Computed values

Within HSE, Rb2Hg(TeO3)2 (C2/m) is found to have a formation energy of -1.1 eV atom⁻¹.
Within r²SCAN+U, GdCuW<sub>2</sub>O<sub>8</sub> (P-1, triclinic) is found to have a volume of 13 Å^3/atom. Measurements on it find a volume of 12.63 Å³/atom (diffraction).
Within r²SCAN, Sr<sub>3</sub>Zr<sub>2</sub>O<sub>7</sub> (Cmc2<sub>1</sub>, orthorhombic) is found to have a G of 67 GPa and an E of 173 GPa.
Within r²SCAN, the (110) surface of monoclinic ZrO2 (P21/c) is found to have a surface energy σ of 1.5 J m-2. In experiments on ZrO2 (monoclinic, P21/c), the mean surface energy is 1.9 J/m² (surface enthalpy, derived from calorimetric data).
Ni2IO6 (C2) was studied in r²SCAN+U, where its computed energy gap equals 0.9 eV.
a (010)-oriented LiScW<sub>2</sub>O<sub>8</sub> surface (C2/c, monoclinic) was studied in r²SCAN+rVV10, where its E<sub>vac</sub> − E<sub>VBM</sub> equals 8.0 eV.
Within r²SCAN+rVV10, Fe<sub>7</sub>Co (Im-3m, cubic) is found to have a density ρ of 8.14 g/cc, an energy above the convex hull of competing phases of 7 meV per atom, a cohesion energy of 4.99 eV atom⁻¹ and a D(E<sub>F</sub>) of 0.73 per eV per atom.
CaPbTe<sub>2</sub> (P4/mmm, tetragonal) (temperature: 300) was studied in Boltzmann equation in the hybrid HSE06, where its direction-averaged lattice thermal conductivity κ<sub>lat</sub> at 300 K from the HSE06 phonon BTE equals 2.30 W/(m·K), its LTC in the most thermally resistive direction at 300 K from the phonon Boltzmann equation at the HSE06 level equals 2.24 W/(m·K), its ratio of largest to smallest principal lattice thermal conductivity at 300 K from the phonon Boltzmann equation at the HSE06 level equals 1.08, its mean ratio of phonon linewidth to phonon frequency at 300 K from the Boltzmann equation with HSE06 force constants equals 3.97 % and its ratio of coherences' conductivity κ<sub>C</sub> to total lattice thermal conductivity at 300 K (Boltzmann equation, HSE06) equals 4.58 %.